DFT results

We ran r²SCAN+D4 on Bi3Ir5Zr5Sb2 [No. 44] and found that its total magnetic moment per atom is 0.00 μB/atom.
When MgNa6S4 [No. 186] is calculated with r²SCAN, the crystal density is 1.98 g cm⁻³, the decomposition energy (negative if stable) is -1 meV atom⁻¹ and the cohesive energy Ec is 3.17 eV atom⁻¹.
We ran r²SCAN+rVV10 on GdLi3Br6 [No. 5] (remark: the magnetic order is undecided) and found that its maximum atomic magnetic moment μ_max is 6.97 μB, its saturation magnetisation μ_0M_s is 0.32 T and its energy gain of the FM state over the most stable alternative spin configuration is 0.0 meV per magnetic atom.
When Sc2C [R-3m] is calculated with r²SCAN, the shear modulus G is 50 GPa and the tensile modulus is 126 GPa.
When PtRh4NiMg2B2 [No. 127] (double counting: fixed, kelvin: 600) is calculated with PBEsol+DMFT at 600 K with a fixed double counting, paramagnetic, the DMFT bandgap Eg in the PM phase is 0.0 eV, the m*/m_band (DMFT) is 2.6, the γ per formula unit (DMFT) is 50.1 mJ/(mol K²), the largest long-time local moment (z component, paramagnetic DMFT) is 0.7 μB and the maximum instantaneous local moment along a single axis (DMFT) is 1.17 μB.
When AlBeRh2 [No. 225] is calculated with the RPA on formation and cohesion (on PBEsol's orbitals), the formation energy in the random phase approximation is -0.88 eV atom⁻¹ and the RPA cohesive energy is 5.18 eV atom⁻¹.
We ran HSEsol on W2K3Cl9 [No. 176] and found that its theoretical smallest direct band-gap energy Eg,dir is 2.23 eV, its theoretical Eg (with SOC) is 2.03 eV, its crystal density is 3.71 g cm⁻³ and its decomposition energy (negative if stable) is 20 meV atom⁻¹.
We ran DD-r²SCANH with spin-orbit coupling on KSbF6 [No. 68] and found that its theoretical bandgap is 12.34 eV.
When LiCuSe [P4/nmm] is calculated with r²SCAN, the total magnetic moment per atom is 0.00 μB/atom.
We ran r²SCAN+rVV10 on GeP2S [Pmn21] and found that its crystal density is 3.26 g cm⁻³, its decomposition energy (negative if stable) is 63 meV atom⁻¹ and its cohesive energy Ec is 3.67 eV atom⁻¹.
We ran HSE06 with spin-orbit coupling on Tl3TaS4 [I-43m] and found that its theoretical bandgap is 2.68 eV. In experiments on Tl3TaS4 (I-43m), the band gap is 2.7 eV (optical absorption edge).
When HgAuAgP2 [No. 63] is calculated with r²SCAN+rVV10, the decomposition energy (negative if stable) is 10 meV atom⁻¹.
When Cd2LuLi [No. 225] is calculated with r²SCAN, the crystal density is 7.88 g cm⁻³, the decomposition energy (negative if stable) is 64 meV atom⁻¹, the cohesive energy Ec is 2.24 eV atom⁻¹ and the D(EF) is 0.54 per eV per atom.
We ran r²SCAN fit to orders on SnMn2Li3As [No. 99] (transition: Néel) and found that its Weiss temperature θ from a fit to spin-configuration energies is -1161 K.
We ran r²SCAN on KB3CN2 [Amm2] and found that its total magnetic moment per atom is 0.00 μB/atom.
We ran HSE on AlCu2BS4 [No. 111] and found that its formation energy is -0.65 eV atom⁻¹.